Calculated properties

DD-r2SCANH predicts that Sc2InAlN4 (R-3m) ((0001) in-plane biaxial strain of -0.75%) has a calculated band gap of 2.60 eV. HSEsol predicts that NiCu2 (I4/mmm) (in the NiAu2 lattice) has an electronic density of states near the Fermi level (within about 0.2 eV) of 0.374 states/eV per atom and an average electron speed at the Fermi level of 6.701 10⁵ m/s. PBEsol predicts that TiNbRh4Al2 (Pmm2) has a lowest optical phonon frequency at Γ (imaginary shown as negative) of 86.59 cm⁻¹, an electron-phonon coupling strength λ of 0.547 and an electron mean free path λ (300 K) of 2.256 nm. PBEsol predicts that MgY2Au (P4/mmm) has an electrical resistivity at 300 K of 55.4 μΩ-cm. N12 predicts that In2AlBAs4 (Amm2) ((001) in-plane biaxial strain of +2.25%) has an average volume per atom of 23.0 A^3/atom. PET-OMAD-S+D3(BJ) (machine-learned potential) predicts that ScAsSe3 (P21/m) (remark: doubtful) has an isotropic average of the lattice thermal conductivity tensor at 300 K of 2.424 W/m-K and an isotropic average of the lattice thermal conductivity tensor at 300 K in the absence of isotopic disorder of 2.437 W/m-K. r²SCAN gives Ca4N2ClI (R-3m) (remark: without LO-TO splitting) a top zone-centre optical mode of 492 cm⁻¹. LDA gives Cu2WBr6 (R-3) (remark: doubtful: a missing or small moment may come from starting with too little spin, or none) an electronic density of states near the Fermi level (within about 0.2 eV) of 0.989 states/eV per atom and a largest on-site spin moment of 0.000 Bohr magnetons. CHGNet 0.3.0 (machine-learned potential) predicts that AuZn (Pmma) has an average volume per atom of 16.3 A^3/atom. Experimentally, AuZn (Pm-3m) has a volume of 15.58 Å³/atom (diffraction). r2SCAN+SOC gives rock-salt PbTe (Fm-3m) (+1.5% uniaxial strain along [110]) an E(ε) − E(0) of 1.123 meV per atom and a uniaxial normal stress (compression negative) of 0.669 GPa. r²SCAN predicts that RbSrCaO6I (R3) (remark: doubtful) has a hole eff. mass (directional harmonic avg.) of 3.508 m₀. HSE06 predicts that Mo2PdSi3 (Amm2) has an electronic density of states near the Fermi level (within about 0.2 eV) of 0.496 states/eV per atom. r²SCAN predicts that Sc3GaAlN5 (R3m) (-1.5% uniaxial strain along [0001]) has a calculated Eg (direct) of 3.044 eV. r²SCAN gives Ba3InN3 (P63/m) a ρ of 5.596 g/cc, a nearest-neighbor distance averaged over all atoms of 2.385 angstrom, a unit-cell parameter a of 8.162 angstrom, a unit cell dimension c of 5.851 angstrom and a ⟨dNN⟩ (In site, 3-fold coordination) of 2.121 angstrom. r2SCAN+rVV10 gives PdNi2Ge4 (R-3m) ((0001) in-plane biaxial strain of +4.5%) an electronic density of states near the Fermi level (within about 0.2 eV) of 0.343 states/eV per atom, an E(ε) − E(0) of 47.21 meV per atom and an avg. in-plane stress (+ = tension) of 10.30 GPa. SevenNet-l3i5 (machine-learned potential) gives Fe3CoMn2 (P4/mmm) (at 5 GPa) a lowest optical phonon frequency at Γ (imaginary shown as negative) of 91.13 cm⁻¹.